CsCl-type IrGa (Pm-3m): calculated and measured properties

Formation energy
- calculated, SevenNet-0 (machine-learned potential): -0.405 eV/atom
- calculated, DFT (PBEsol): -0.409 eV/atom
- calculated, MS0: -0.398 eV/atom
- calculated, BLYP: -0.26 eV/atom
- calculated, PET-MAD-S 1.6 (machine-learned potential): -0.443 eV/atom
- calculated, DFT (PBE): -0.372 eV/atom
- calculated, PET-OMat-S (machine-learned potential): -0.379 eV/atom
- calculated, the RPA on formation and cohesion (on r2SCAN's orbitals): -0.457 eV/atom
- calculated, DFT (LDA): -0.409 eV/atom
- calculated, DFT (r2SCAN): -0.431 eV/atom
- calculated, rSCAN: -0.465 eV/atom
- calculated, RPBE: -0.357 eV/atom
- calculated, optB88-vdW: -0.35 eV/atom
- lab: -86.6 kJ/mol, or -0.4488 eV/atom (formation enthalpy, 298 K, direct synthesis calorimetry)

Volume
- calculated, rSCAN: 13.85 Å³/atom
- calculated, DFT (LDA): 13.53 Å³/atom
- calculated, DFT (r2SCAN): 13.87 Å³/atom
- calculated, PW91: 14.48 Å³/atom
- calculated, MS0: 13.53 Å³/atom
- calculated, DFT (PBE): 14.31 Å³/atom
- calculated, PET-OMAD-S (machine-learned potential): 13.76 Å³/atom
- calculated, optB88-vdW: 14.31 Å³/atom
- calculated, SevenNet-0 (machine-learned potential): 14.4 Å³/atom
- calculated, LAK: 14.25 Å³/atom
- calculated, DFT (PBEsol): 13.79 Å³/atom
- calculated, WC: 13.95 Å³/atom
- calculated, BLYP: 15.17 Å³/atom
- calculated, r2SCAN+rVV10: 13.78 Å³/atom
- lab: 13.55 Å³/atom (diffraction)

Lattice constant a
- calculated, DFT (r2SCAN): 3.029 Å
- calculated, DFT (PBEsol): 3.021 Å
- calculated, DFT (PBE): 3.059 Å
- lab: 3.004 Å (CsCl type)